First-principles data

1. orthorhombic CuTl2O4 [Cmce]: DFT-r2SCAN energy gain of the FM state over the most stable alternative spin configuration -106 meV per magnetic atom
2. BaFe2S3 [Amm2]: DFT-HSE06 theoretical energy gap 2.02 eV [measured: BaFe2S3 (Cmcm): band gap 0.16 eV (Arrhenius fit of resistivity)]
3. tetragonal Co5Se4 [P4mm]: DFT-r2SCAN net magnetization 0.00 Bohr magnetons per atom
4. CsAcSiS4 [P212121]: DD-RSH-CAM with spin-orbit coupling theoretical energy gap 5.03 eV
5. Ni3B4As4 [P-43m]: DFT-PBE ΔHf 0.45 eV per atom
6. tetragonal MoMn2O5 [I4_1/amd]: r2SCAN+U energy relative to competing phases 107 meV per atom
7. B2 AlNi [Pm-3m]: DFT-PBEsol ρ_calc 6.07 g/cm3, electronic DOS g(EF) 0.40 per eV per atom [measured: density 5850 kg/m³]
8. orthorhombic Be2PN3 [Imm2]: DFT-PBE volume per atom 7.9 Å³/atom
9. orthorhombic Li2NaAsO4 [Pmn2_1]: DD-r2SCANH with spin-orbit coupling theoretical energy gap 8.59 eV
10. tetragonal Bi5Sm3 [I4/mmm]: DFT-r2SCAN (remark: 4f moments left out) net magnetization 0.00 Bohr magnetons per atom
11. U3SbO4 [P4/mmm]: DFT-r2SCAN volume per atom 17.3 Å³/atom
12. monoclinic UFe2O6 [P2_1]: DFT-r2SCAN volume per atom 11.8 Å³/atom
13. rhombohedral NiKCl3 [R-3]: DFT-r2SCAN ΔHf -1.48 eV per atom
14. orthorhombic Mn2PbSrO6 [Imma]: r2SCAN+U maximum magnetic moment on an individual atom 2.65 Bohr magnetons, magnetisation μ0M 0.53 T, magnitude of the spin polarisation P at the Fermi energy 70 %, energy gain of the FM state over the most stable alternative spin configuration 32 meV per magnetic atom
15. tetragonal Al2MnTe4 [P-42m]: r2SCAN+rVV10 ΔHf -0.54 eV per atom
16. Na2BiSb [P21/c]: r2SCAN+rVV10 modulus of rigidity 9 GPa, Young's modulus 25 GPa
17. La2MgNiO6 [R-3]: PBE+U net magnetization 0.00 Bohr magnetons per atom
18. monoclinic NaSbSe2 [P2/c]: r2SCAN+rVV10 ρ_calc 4.74 g/cm3, energy relative to competing phases -54 meV per atom, crystal binding energy relative to isolated atoms 3.08 eV per atom [measured: NaSbSe2 (β, NaCl type, high-temperature modification, Fm-3m): density 4.73 g/cm³ (X-ray density)]
19. orthorhombic NiTaZr [Pnma]: DFT-r2SCAN modulus of rigidity 45 GPa, Young's modulus 125 GPa
20. tetragonal HfBiLuO2 [I4mm]: DFT-r2SCAN ΔHf -2.59 eV per atom
21. orthorhombic MnU2Si3 [Pmm2]: DFT-r2SCAN maximum magnetic moment on an individual atom 3.00 Bohr magnetons, magnetisation μ0M 0.28 T, magnitude of the spin polarisation P at the Fermi energy 66 %
22. monoclinic MgNaBO3 [C2/c]: DFT-HSE06 volume per atom 10.0 Å³/atom [measured: volume 10.02 Å³/atom (295 K, diffraction)]
23. orthorhombic HgRa2As2 [Ibam]: DFT-HSE06 theoretical minimum direct band gap 0.97 eV
24. orthorhombic RuP4H4 [I222]: DFT-HSE06 theoretical minimum direct band gap 2.93 eV